When InSc₂ [P6₃/mmc] (under biaxial strain of -1.2% in the (10-10) plane) is calculated with r2SCAN, the density of states within about 0.2 eV of the Fermi level is 1.303 states/eV per atom, the energy relative to the unstrained cell is 2.709 meV/atom and the mean in-plane stress, positive in tension is -1.619 GPa.
When rock salt YSb (at p = 1.5 GPa) is calculated with PW91, the density of states within about 0.2 eV of the Fermi level is 0.143 states/eV per atom.
When Zr₂HfCN₂ [I4mm] (under biaxial strain of +1.6% in the (001) plane) is calculated with PBE, the density of states within about 0.2 eV of the Fermi level is 0.279 states/eV per atom, the energy relative to the unstrained cell is 10.69 meV/atom and the mean in-plane stress, positive in tension is 8.367 GPa.
We ran rSCAN on MoTa₂ [P-3m1] and found that its density of states within about 0.2 eV of the Fermi level is 0.925 states/eV per atom and its mean Fermi velocity is 4.677 10⁵ m/s.
We ran TPSS on WP [P-6m2] and found that its density of states within about 0.2 eV of the Fermi level is 0.399 states/eV per atom and its mean Fermi velocity is 6.613 10⁵ m/s.
When Ti₃TaSi₃Ge [Pm] is calculated with LAK, the density of states within about 0.2 eV of the Fermi level is 0.445 states/eV per atom.
We ran MS2 on CrSe [P6₃/mmc] (remark: not the ground state) and found that its density of states within about 0.2 eV of the Fermi level is 0.565 states/eV per atom, its mean Fermi velocity is 3.768 10⁵ m/s, its spin polarisation near the Fermi level is 37.37 % and its largest spin moment on one atom is 3.017 μB. Experiment gives it an ordered moment of 2.9 μB (powder, for Cr, in the basal plane, neutron diffraction).
We ran AM05 on B2 RhIn and found that its density of states within about 0.2 eV of the Fermi level is 0.561 states/eV per atom and its mean Fermi velocity is 4.055 10⁵ m/s.
We ran r2SCAN+rVV10 on delta-Sb₂Te (under biaxial strain of -1% in the (0001) plane) (remark: doubtful) and found that its density of states within about 0.2 eV of the Fermi level is 0.103 states/eV per atom.
When TaSSe [P3m1] (at the lattice parameters of HfSSe) is calculated with PBE+D3(BJ), the density of states within about 0.2 eV of the Fermi level is 0.775 states/eV per atom and the mean Fermi velocity is 3.765 10⁵ m/s.
When HfTlAlBi2 [P-4m2] (-2.4% biaxial strain in the (100) plane, other dimensions held) is calculated with LDA, the density of states within about 0.2 eV of the Fermi level is 0.684 states/eV per atom.
We ran optB88-vdW on Cd₂Ru₂LaB [P4/mmm] (under biaxial strain of +3% in the (001) plane) and found that its density of states within about 0.2 eV of the Fermi level is 0.621 states/eV per atom, its energy relative to the unstrained cell is 21.10 meV/atom and its mean in-plane stress, positive in tension is 5.857 GPa.
When Nb₃TaAs₂P₂ [Pmm2] (-3.6% biaxial strain parallel to (001), zero out-of-plane strain) is calculated with PBEsol (remark: doubtful), the density of states within about 0.2 eV of the Fermi level is 0.120 states/eV per atom.
When Ni₂IrSi₆ [I4/mmm] is calculated with LDA, the density of states within about 0.2 eV of the Fermi level is 0.183 states/eV per atom.
When A15 GaMo₃ is calculated with PBE, the density of states within about 0.2 eV of the Fermi level is 0.461 states/eV per atom.
When ZrTaC [P3m1] is calculated with optB88-vdW, the density of states within about 0.2 eV of the Fermi level is 0.984 states/eV per atom and the mean Fermi velocity is 2.846 10⁵ m/s.
When PdAu [R-3m] (-1% biaxial strain in the (0001) plane) is calculated with PBE, the density of states within about 0.2 eV of the Fermi level is 0.625 states/eV per atom and the mean Fermi velocity is 5.303 10⁵ m/s.
We ran PW91 on WY₂N₂O₂ [P-6m2] (at p = 2.5 GPa) and found that its density of states within about 0.2 eV of the Fermi level is 0.357 states/eV per atom.
When PbAl₂Mn₂Ge [P4mm] is calculated with PW91, the density of states within about 0.2 eV of the Fermi level is 0.592 states/eV per atom, the spin polarisation near the Fermi level is -65.53 % and the largest spin moment on one atom is 1.677 μB.
When Zn2Si2Se3Te3 [Cm] is calculated with PBE+D3(BJ), the density of states within about 0.2 eV of the Fermi level is 0.299 states/eV per atom.
When Ta2Nb2CN3 [P-6m2] (+1.6% biaxial strain in the (0001) plane) is calculated with PBE (remark: doubtful), the density of states within about 0.2 eV of the Fermi level is 0.396 states/eV per atom and the energy relative to the unstrained cell is 6.969 meV/atom.
When TaP [P-6m2] (at 2.5 GPa) is calculated with PBE, the density of states within about 0.2 eV of the Fermi level is 0.141 states/eV per atom.
When Cr2AlB2 [Cmmm] (+1% biaxial strain in the (100) plane) is calculated with WC, the density of states within about 0.2 eV of the Fermi level is 0.470 states/eV per atom.
When CuTh₂ [I4/mcm] is calculated with r2SCAN+SOC (remark: doubtful), the density of states within about 0.2 eV of the Fermi level is 1.073 states/eV per atom.